DFT results

With DFT (PBEsol), we obtain for Zr2Y2O7 (Fd-3m) a crystal density of 5.528 g/cm^3, an average nearest-neighbor distance ⟨d_NN⟩ of 2.125 angstrom, a unit-cell parameter a of 10.43 angstrom and a ⟨d⟩ from the Y site to its 8 NNs of 2.424 angstrom.
Calculations on WTiCN (R3m) (external pressure of 6 GPa) with DFT (PBE) yield a computed VBM–CBM gap of 0.00 eV.
Calculations on orthorhombic ZnSiN2 (Pna21) (-1% uniaxial strain parallel to [001]) with DFT (PBEsol) yield a volume per atom of 10.2 A^3/atom.
Calculations on AlCoTi (P3m1) with DFT (PBEsol) yield an electronic density of states near the Fermi level (within about 0.2 eV) of 1.090 states/eV per atom and an average Fermi velocity of 1.564 10⁵ m/s.
With PET-OMat-S (machine-learned potential), we obtain for Sn2Ag3Ni3 (Pm) (-1.6% uniaxial strain parallel to [100]) a volume per atom of 16.1 A^3/atom.
With r2SCAN meta-GGA, we obtain for Heusler Co2MnGe a net magnetization of 1.26 μB/atom. Experimentally, it has a saturation moment per atom of 1.27 μB (low temperature compared to Tc, SQUID magnetometry).
Calculations on SnCdS3 (R3m) (+3% uniaxial strain parallel to [1-100]) with PBE+D3 yield an electronic density of states near the Fermi level (within about 0.2 eV) of 0.218 states/eV per atom.
Calculations on NbZrHf2O8 (Pmm2) (+1.5% uniaxial deformation along [100], cell otherwise fixed) with AM05 (remark: doubtful) yield an electronic density of states near the Fermi level (within about 0.4 eV) of 0.255 states/eV per atom.
Calculations on ordered MoS0.5Se1.5 (P-6m2) (biaxially strained by +1.5% in the (0001) plane) with PBE+D3(BJ) yield a hole effective mass (harmonic mean over directions) of 0.937 m₀, an energy difference ΔE with respect to the unstrained lattice of 5.977 meV/atom and a direction-averaged in-plane stress σ_ip (positive for tension) of 3.375 GPa.
With PBEsol+D3, we obtain for ordered Na0.5Li0.5S (P3m1) ((0001) biaxial strain, ε_∥ = +1.5%, ε_⊥ = 0) a computed VBM–CBM gap of 1.13 eV.
With DFT-LDA, we obtain for ordered In0.125Ga0.625Al0.25Se (P3m1) a volume per atom of 24.1 A^3/atom.
Calculations on W4NbGeSi9 (I4mm) with MACE-MPA-0 (machine-learned potential) yield a Voigt–Reuss–Hill shear modulus of 173.0 GPa, a Young's modulus (Voigt–Reuss–Hill average) of 426.8 GPa, a C11 of 452.4 GPa, a C12 of 184.3 GPa, a C13 of 144.0 GPa and a C33 of 555.4 GPa.
With HSE06@PBE, we obtain for TaSbO5 (Cmcm) (external pressure of 6 GPa) a computed minimum direct band gap of 3.914 eV.
Calculations on ordered Ge0.5Si0.5O2 (P321) ((0001) biaxial strain, ε_∥ = -2.4%, ε_⊥ = 0) with HSE06@PBE yield a computed minimum direct band gap of 6.064 eV.
Calculations on Cu2CsBr3 (Cmcm) (+1% uniaxial strain parallel to [010]) with GLLB-SC yield a computed VBM–CBM gap of 3.69 eV. Experimentally, unstrained Cu2CsBr3 (Cmcm) has an optical gap of 3.89 eV (powder, photoluminescence excitation peak at room temperature).
Calculations on HfSiO4 (Ima2) (+1% uniaxial strain parallel to [100]) with DFT (PBE) yield a longest Hf–neighbour distance in the first coordination sphere of 1.953 angstrom and a mean transverse strain ε_trans of -0.315 %.
Calculations on SbB7N8 (Pmm2) with PBE+D3(BJ) yield a crystal density of 3.198 g/cm^3, an average nearest-neighbor distance ⟨d_NN⟩ of 1.509 angstrom, a unit-cell parameter a of 2.619 angstrom, a lattice constant b of 12.86 angstrom, a unit-cell edge length c of 4.773 angstrom and a ⟨d⟩ from the Sb site to its 3 NNs of 1.829 angstrom.
With DFT (PBEsol), we obtain for InAg (P4/mmm) (biaxially strained by +1% in the (100) plane) a volume per atom of 19.8 A^3/atom.
With DFT (PBE), we obtain for NiF2 (P42/mnm) (on the lattice of MnF2) a net magnetization of 0.00 μB/atom.
Calculations on PtCo2PdGe2 (P-6m2) with DFT (PBEsol) yield an electronic density of states near the Fermi level (within about 0.2 eV) of 0.860 states/eV per atom, a spin polarization near E_F of -47.47 % and a maximum atom-resolved spin moment of 1.244 μB.
With HSE03, we obtain for ZrPtS4 (P2/m) a computed minimum direct band gap of 1.486 eV.
With DFT (PBEsol), we obtain for a sheet of BaSn3O4 (on the lattice of PbSn3O4) (remark: doubtful) a conduction band minimum below the vacuum level of 1.23 eV.
With rev-vdW-DF2, we obtain for AuAlS2 (P4/mmm) (+1% biaxial strain in the (010) plane) a volume per atom of 17.7 A^3/atom.
Calculations on CuAu-type Ga0.5In0.5P with HSE03 yield a computed VBM–CBM gap of 1.66 eV. In the lab, Ga0.5In0.5P (phase not stated) shows a band gap of 1.83 eV (p-type layer in tandem cell).